DFT results

crystal & space group & case & theory & result & observed \\
\hline
sodium ruthenium fluoride NaRuF6 & R-3 & biaxial ε∥ = +1%, (0001) plane & PBEsol+DMFT & largest long-lived d-shell local moment in the paramagnetic state 2.617 μ_B; max. instantaneous d moment 2.849 μ_B & - \\
lithium peroxide (LiO) & C2/m & - & LDA & calculated band-gap energy 2.77 eV & LiO (P63/mmc): optical gap 3.0 eV (powder, 295 K, UV/Vis diffuse reflectance) \\
LaZnSi & P63/mmc & - & r2SCAN & lowest q = 0 optical phonon frequency ν_opt (minus sign if imaginary) 102.4 cm-1 & - \\
ZrIn2Ga intermetallic & I4/mmm & - & HSE06 & second-order elastic constant C13 43.09 GPa; second-order elastic constant C33 172.9 GPa; second-order elastic constant C44 67.17 GPa; Voigt-Reuss-Hill Poisson ratio ν_VRH 0.217; longitudinal wave velocity of the polycrystalline aggregate 4.777 km/s; vt (polycrystal) 2.871 km/s & - \\
Ge3PO4F3 & P1 & - & r2SCAN & vt (polycrystal) 1.653 km/s; elastic Debye temperature θD 214.2 K & - \\
magnesium rhodium boride MgRh2B2 & I4/mmm & - & LDA & mean density of states in a window of roughly ±0.2 eV centred on EF 0.141 states/eV per atom & - \\
sodium barium strontium antimonide Na2BaSrSb2 & P-4m2 & - & DD-r2SCANH & calculated direct band gap 2.516 eV & - \\
ordered SrS0.2Se0.8 & I4/mmm & - & AK13 & directionally averaged hole effective mass (harmonic mean) 0.717 m_e & - \\
lithium indium oxide (LiInO2) & R-3m & - & TM & formation energy per atom -1.86 eV atom⁻¹ & - \\
Ti5Cu intermetallic & Cmmm & - & HSE06 & lowest q = 0 optical phonon frequency ν_opt (minus sign if imaginary) -132.1 cm-1 & - \\
Mn & Fm-3m & - & PET-OMAD-S (machine-learned potential) & Voigt-Reuss-Hill Poisson ratio ν_VRH 0.369; longitudinal wave velocity of the polycrystalline aggregate 6.601 km/s; vt (polycrystal) 3.007 km/s; elastic Debye temperature θD 462.8 K & Mn (A12, I-43m): longitudinal speed of sound 5560 m/s, transverse speed of sound 3280 m/s, or 3.28 km/s; Mn (α, I-43m): Debye temperature 418 K (0 K, calorimetric); Mn (α, complex cubic, I-43m): Poisson's ratio 0.24 \\
LaCu2Ga3 intermetallic & P6/mmm & - & optB88-vdW & mean density of states in a window of roughly ±0.2 eV centred on EF 0.331 states/eV per atom & - \\